orthorhombic Cd3AsBi (Cmme, orthorhombic)
functional: AM05
remark: doubtful: it relaxed to a cell whose proportions differ from the given one's by over 8%
volume: 27.6 Å³ per atom

trigonal SnSi2Ge3 (P3m1, trigonal), pressure: 2 GPa
functional: PET-MAD-S 1.6 (machine-learned potential)
volume: 23.1 Å³ per atom

CrNbF6 (I4/mmm), +3% biaxial strain in the (001) plane
functional: PBE
volume: 18.5 Å³ per atom
lab value: unstrained CrNbF6 (I4/mmm): volume = 16.22 Å³/atom (293 K, diffraction)

cubic elemental silver (Fm-3m, cubic)
functional: LDA
volume: 16.3 Å³ per atom
lab value: volume = 16.87 Å³/atom (diffraction)

Pb4SnS3Te2 (I4mm)
functional: LDA
volume: 27.9 Å³ per atom

fluorite-type CuAl2 (Fm-3m)
functional: PBE
volume: 16.2 Å³ per atom
lab value: CuAl2 (I4/mcm): volume = 14.96 Å³/atom (diffraction)

rhombohedral InAlPSb (R3m, rhombohedral), biaxially strained by +1% in the (0001) plane
functional: LDA
volume: 26.8 Å³ per atom

trigonal Co6Pd (P-3m1, trigonal), biaxially strained by -1.5% in the (0001) plane
functional: PET-OMat-S (machine-learned potential)
volume: 11.3 Å³ per atom

Ge (Ia-3)
functional: r²SCAN
volume: 21.2 Å³ per atom
lab value: Ge (Fd-3m): volume = 22.64 Å³/atom (298 K, diffraction)

rhombohedral HgAlO2 (R-3m, rhombohedral), pressure: 2 GPa
functional: PET-MAD-S 1.6 (machine-learned potential)
volume: 11.3 Å³ per atom

rutile hafnia (P4_2/mnm, tetragonal), biaxially strained by -0.8% in the (001) plane
functional: PBEsol
volume: 12.2 Å³ per atom
lab value: unstrained HfO2 (P21/c): volume = 11.53 Å³/atom (diffraction)

cubic Y2FeAlO6 (Fm-3m, cubic), pressure: 20 GPa
functional: PBE
volume: 9.5 Å³ per atom

monoclinic ordered Ge2.5Sn0.5N4 (Pm, monoclinic)
functional: PET-OMAD-S (machine-learned potential)
volume: 13.0 Å³ per atom

rhombohedral ordered In0.5Al0.5 (R-3m, rhombohedral), pressure: 8 GPa
functional: PBEsol
volume: 18.9 Å³ per atom

tetragonal RuIr (P4/mmm, tetragonal), biaxially strained by +2.25% in the (001) plane
functional: PBE
volume: 14.5 Å³ per atom

orthorhombic ordered W0.75Mo0.25S2 (Imm2, orthorhombic), -4.5% [100] uniaxial strain
functional: LDA
volume: 16.5 Å³ per atom

orthorhombic ordered Si0.5Ge0.5 (Pmna, orthorhombic), biaxially strained by -3% in the (001) plane
functional: GFN1-xTB (tight binding)
volume: 22.3 Å³ per atom

rhombohedral ordered Hg0.8Zn0.2Se (R3m, rhombohedral), biaxially strained by -0.5% in the (0001) plane
functional: Stillinger-Weber (force field)
volume: 26.8 Å³ per atom

trigonal ordered SnS1.5Se0.5 (P3m1, trigonal)
functional: optB88-vdW
volume: 24.7 Å³ per atom

ErNbS4 (I-4m2)
functional: MACE-MPA-0 (machine-learned potential)
volume: 25.6 Å³ per atom

tetragonal GeSi2 (I4/mmm, tetragonal)
functional: PBEsol
volume: 15.9 Å³ per atom

orthorhombic silicon dioxide (C222_1, orthorhombic)
functional: r²SCAN
volume: 14.9 Å³ per atom
lab value: volume = 15.08 Å³/atom (diffraction)

orthorhombic ordered Ta0.5Nb0.5P (Imm2, orthorhombic)
functional: PBEsol
volume: 15.5 Å³ per atom

trigonal Cd3S2Te (P3m1, trigonal)
functional: r²SCAN
volume: 28.5 Å³ per atom